With DFT (PBEsol), we obtain for a zirconium-for-hafnium substitution (ZrHf) in cubic Laves phase W₂Hf (1-in-8 replacement) a lattice constant a of 7.546 Å, a mean distance from the doped site to its 16 nearest neighbours of 3.167 Å and a change in volume per atom of 0.186 %. Calculations on diamond-cubic Ge (space group Fd-3m) with r2SCAN meta-GGA yield a density of states within about 0.4 eV of the Fermi level of 0.016 states/eV per atom. Calculations on an arsenic-for-silicon substitution (AsSi) (next to 4 Si) in GeSi₂ (space group P3m1) (1-in-36 replacement) with PET-MAD-S 1.6 (machine-learned potential) yield a substitution energy of 0.2 eV. Calculations on the L10 CuNi(101) surface (space group P4/mmm) (12.0 Å thin film) with PET-MAD-S 1.6 (machine-learned potential) yield a surface energy of 2.0 J/m². Calculations on PtTiGe₂ (space group Pmn2₁) with DFT (PBE) (remark: doubtful: it includes the strain energy of another functional's geometry) yield a formation energy of -0.5 eV per atom. With BLYP, we obtain for the B20 MnSi(001) surface (4.5 Å thin film) a net magnetic moment of 1.1 μB per atom. With DFT (PBE), we obtain for a niobium-for-tungsten substitution (NbW) (site 2 of 4) in ordered WSe₁.₂₅Te₀.₇₅ (space group P3m1) (1-in-12 replacement) (remark: doubtful) a net spin moment of the cell of 0.456 μB and a largest spin moment on one atom of 0.101 μB. With DFT (PBE), we obtain for the GaSe(112̄0) surface (space group P6₃/mmc) (3.8 Å thin film) a work function of 4.5 eV. Experiment gives GaSe (P-6m2) a work function of 5.2 eV (ultraviolet photoemission in ultrahigh vacuum). Calculations on the AsP(112̄0) surface (space group R3m) (5.4 Å thin film) with MACE-MPA-0+D3(BJ) (machine-learned potential) yield a surface energy of 0.8 J/m². With DFT-LDA, we obtain for the InAgAsI(112̄0) surface (space group R3m) (8.6 Å thin film) a calculated smallest direct gap of 1.219 eV. Calculations on a sheet of ZrSnSe4 (space group C2/m) (2 layers) with PBE+D3(BJ) yield a cleavage energy of 0.4 J/m². Calculations on AlCuTe₂ (space group R3̄m) with SevenNet-l3i5 (machine-learned potential) yield a formation energy of -0.1 eV per atom. Calculations on a neutral Zn vacancy (site 2 of 2) in 4H-ZnS (space group P63mc) (under +1.6% of biaxial strain in the (0001) plane, 32-atom cell, Zn-rich) with DFT (PBEsol) yield a formation energy of 4.1 eV. With DFT-LDA, we obtain for ordered TiGe₀.₇₅Si₁.₂₅ (space group C2) a density of states within about 0.4 eV of the Fermi level of 0.369 states/eV per atom. With PET-MAD-S 1.6 (machine-learned potential), we obtain for CdInS2Br (space group C2/m) a formation energy of -0.9 eV per atom. With PET-OMat-S (machine-learned potential), we obtain for PdPt3Hg2Te6 (space group P-3m1) a bulk modulus of 52 GPa. With revPBE, we obtain for the hexagonal Pd₂Si(101̄0) surface (16.8 Å thin film) a density of states within about 0.2 eV of the Fermi level of 0.229 states/eV per atom. With GFN1-xTB (tight binding), we obtain for ZrSe₃ (space group P2₁/m) a density of states within about 0.4 eV of the Fermi level of 0.212 states/eV per atom. With r2SCAN meta-GGA, we obtain for an indium-for-germanium substitution (InGe) in ZrGeO₄ (space group P4/nbm) (1-in-4 replacement) a calculated widest gap near the Fermi level of 4.037 eV and a calculated gap between filled and empty levels of 0.000 eV. With DFT-LDA, we obtain for a two-dimensional crystal of YLaGeI₂ (space group R3m) (3-layer slab) (remark: doubtful) a work function of 5.1 eV. With r2SCAN+D3(BJ)-ATM, we obtain for a two-dimensional crystal of ZrHf₂Se₆ (space group C2/m) (2-layer slab) an ionization potential of 5.8 eV. Calculations on a neutral vacancy on the germanium sublattice (VGe) in ordered Ni₃Ge₀.₅Si₀.₅ (space group P4/mmm) (simulation box of 32 atoms) with DFT (PBEsol) yield a mean outward shift of the defect site's first shell of neighbours of -0.021 Å and a largest shift of a host atom of 0.053 Å. Calculations on the Cu₄NbTi(110) surface (space group Amm2) (7.7 Å thin film) with WC (remark: doubtful: it includes the strain energy of another functional's geometry) yield a surface energy of 2.5 J/m². Calculations on ordered Hf₀.₅Zr₀.₅N (space group P4/mmm) with DFT (PBEsol) yield a volume of 12 Å³ per atom. Calculations on the (100) surface of tetragonal WO3 (space group P4/ncc) (13.2 Å film) with DFT (PBE) yield an ionization potential of 8.4 eV. With r2SCAN meta-GGA, we obtain for rock-salt ZnO (space group Fm-3m) a longitudinal speed of sound in a polycrystal of 6.484 km/s, a transverse speed of sound in a polycrystal of 3.273 km/s and an elastic Debye temperature of 512.1 K. Experiment gives ZnO (P63mc) a longitudinal speed of sound of 6350 m/s and a transverse speed of sound of 2.84 km/s (293 K). Experiment gives ZnO (wurtzite, P63mc) a Debye temperature of 416 K (calorimetric, low-temperature limit). Calculations on the LaSbTe(100) surface (space group P4/nmm) (10.9 Å thin film) with DFT (PBE) yield a work function of 4.1 eV. With DFT (PBEsol), we obtain for the t-HfO₂(100) surface (8.9 Å thin film) an ionization potential of 5.1 eV. Calculations on an aluminum-for-silicon substitution (AlSi) in A15 Mo₃Si (1-in-8 replacement) with DFT (PBE) yield a substitution energy of 0.2 eV. With DFT (PBE), we obtain for a two-dimensional crystal of ZnSnS₂ a lattice constant a of 3.867 Å and a height between the outermost atoms of 4.834 Å. Calculations on a sheet of InGaSe2 (space group R3m) (3 layers) with PBE+D3(BJ) (remark: doubtful) yield an electron affinity of 4.9 eV. With DFT-LDA, we obtain for a neutral H interstitial in MgO (space group P42/mnm) (32-atom cell) a largest shift of a host atom of 1.032 Å.